Computed values

compound & space group & method & Ce spin moment [μ_B] & measured \\
\hline
skutterudite Fe$_{4}$CeP$_{12}$ & - & HSE & 0.84 & - \\
cerium osmium phosphide (CeOs$_{4}$P$_{12}$) & Im$\bar{3}$ & GGA-PBE & 0.00 & - \\
CeNiC2 & Amm2 & LDA & 0.00 & ordered moment = 0.25 μB (orthorhombic CeNiC2 type, for Ce, neutron diffraction) \\
WCeO$_{4}$Cl & Pc & r2SCAN+U & 0.95 & - \\
monazite CePO$_{4}$ & - & r2SCAN+D3 & 0.95 & - \\
CeTe3 & Cmcm & r2SCAN+D3 & 0.94 & - \\
cerium boride (CeB$_{6}$) & Pm$\bar{3}$m & LDA & 0.46 & ordered moment = 0.7 μB (CaB6 type, for Ce, 1.3 K) \\
cesium cerium cadmium selenide (CsCeCdSe$_{3}$) & Cmcm & r²SCAN & 1.02 & - \\
Ga$_{3}$Ce$_{3}$Ge$_{2}$O$_{10}$S$_{3}$ & P$\bar{6}$2c & optB86b-vdW & 0.92 & - \\
C15 Laves phase Ir$_{2}$Ce & - & r2SCAN-L & 0.00 & - \\
tetragonal CeRu2Si2 (cerium ruthenium silicide) & I4/mmm & rVV10 & 0.00 & - \\
B1 CeN & - & vdW-DF-cx & 0.00 & - \\
CeIn3 & Pm-3m & r2SCAN+D3 & 0.94 & ordered moment = 0.5 μB (for Ce) \\
CeB4 & P4/mbm & optB88-vdW & 0.00 & - \\
intermetallic CeSn$_{3}$ & Pm$\bar{3}$m & vdW-DF2 & 1.05 & - \\
cubic Laves phase Al$_{2}$Ce & - & optB88-vdW & 0.82 & ordered moment = 0.53 μB (for Ce) \\
Ce2O3 & P-3m1 & GGA-PBEsol & 0.78 & - \\
CeRu4P12 & Im-3 & r2SCANh & 0.87 & - \\
cerium rhodium arsenide (CeRhAs) & Pnma & GGA-PBE & 0.00 & - \\